Computed values

| Formula | Symmetry | Case | Functional | Remark | Result | lab value |
|---|---|---|---|---|---|---|
| HfZrN2 (hafnium zirconium nitride) | P4/mmm | lattice parameters set to HfTiN2 values | LAK | - | DOS within ~0.2 eV of E_F 0.277 states/eV per atom; Fermi-surface average of v_F 10.98 10⁵ m/s | - |
| In3GaSbBi3 | Pmm2 | -0.5% uniaxial strain along [100] | vdW-DF-C09 | doubtful | DOS within ~0.2 eV of E_F 0.308 states/eV per atom | - |
| ZrTiNbN3 (zirconium titanium niobium nitride) | Imm2 | biaxially strained by +1.6% in the (001) plane, cell otherwise fixed | GGA-PBE | - | mean NN distance 2.200 angstrom; shortest N nearest-neighbour distance 2.155 angstrom; maximum distance from N to its first-shell neighbors 2.294 angstrom | - |
| CuInO2 | Cmc21 | at 2.5 GPa | GGA-PBEsol | - | mean atomic volume 12.8 Å³ per atom | CuInO2 (R-3m) at ambient pressure: volume 13.60 Å³/atom (diffraction) |
| L12 Ni3Ge | - | - | PET-OMAD-S (machine-learned potential) | - | frequency of the lowest Γ-point optical mode (negative values denote imaginary frequencies) 173.0 1/cm | - |
| Cu2SnTe3 (copper tin telluride) | Cc | - | GGA-PBE | - | mean atomic volume 29.6 Å³ per atom | - |
| SnGeSiN4 | Pm | -0.5% biaxial strain in the (100) plane | GGA-PBE | - | mean atomic volume 13.0 Å³ per atom | - |
| MgHg2N2 (magnesium mercury nitride) | P-3m1 | - | PW91 | without LO-TO splitting | highest optical phonon frequency at Γ 386 1/cm | - |
| TiSiO4 (titanium orthosilicate) | P2 | +1.6% axial strain in the [010] direction | HSE | - | calculated E_g (direct) 5.731 eV | - |
| rutile titanium(IV) oxide | P42/mnm | biaxially strained by +1% in the (001) plane, cell otherwise fixed | r²SCAN | - | strain energy 3.062 meV atom⁻¹; avg. in-plane stress (+ = tension) 4.586 GPa | - |
| WTi3Si3Ge | Pm | -1.2% biaxial strain in the (001) plane | r²SCAN | - | DOS within ~0.2 eV of E_F 0.424 states/eV per atom; strain energy 3.180 meV atom⁻¹; avg. in-plane stress (+ = tension) -2.836 GPa | - |
| NaAl2P (sodium aluminum phosphide) | P6222 | - | GGA-PBE | - | D_calc 2.103 g cm⁻³; mean NN distance 2.627 angstrom; cell parameter a 5.975 angstrom; unit cell dimension c 8.269 angstrom; mean Na-site bond distance (CN = 12) 3.312 angstrom | - |
| IrNiSi4 | R-3m | - | PET-OMat-S (machine-learned potential) | - | VRH shear modulus G 33.29 GPa; aggregate Young's modulus Y (VRH) 93.30 GPa; elastic tensor component C11 196.1 GPa; elastic tensor component C12 132.0 GPa; elastic tensor component C13 137.0 GPa; elastic tensor component C33 213.8 GPa | - |
| AsB3O6 | C2 | +3% uniaxial strain along [001], other dimensions held | LDA | - | effective mass of electrons 1.30 m0 | - |
| ZnCd5S5Se | P2 | +3% axial strain in the [001] direction | HSE06@PBE | - | calculated E_g 1.89 eV | - |
| Mo2NbS3Se3 | P3m1 | - | PBE+D3(BJ) | - | DOS within ~0.2 eV of E_F 0.284 states/eV per atom | - |
| ZnSnO3 (zinc tin trioxide) | R32 | input symmetry: R32, No. 155 | SevenNet-l3i5 (machine-learned potential) | - | incompressibility 151 GPa | - |
| SnSi2Ge3 | I-4m2 | - | PET-OMat-S (machine-learned potential) | - | elastic tensor component C44 48.23 GPa | - |
| BaSnO3 (barium metastannate) | R-3c | - | GGA-PBEsol | - | mean atomic volume 14.0 Å³ per atom | BaSnO3 (Pm-3m): volume 13.87 Å³/atom (diffraction) |
| BaCaZr2O6 | Imm2 | - | GGA-PBE | - | maximum distance from O to its first-shell neighbors 2.145 angstrom | - |
| Mo-Co compound MoCo | R-3m | - | PET-OMat-S (machine-learned potential) | - | mean atomic volume 13.3 Å³ per atom | - |
| FeSi (iron monosilicide) | F-43m | - | GGA-PBE | doubtful: it includes the strain energy of another functional's geometry | relative total energy (P213 phase taken as zero) 1250 meV atom⁻¹ | - |
| SnSiO4 | F-43m | - | GGA-PBEsol | without LO-TO splitting | highest optical phonon frequency at Γ 1084 1/cm | - |
| Cu3Ag3Sn2 | Pmm2 | - | r2SCAN+rVV10 | - | calculated E_g 0.00 eV | - |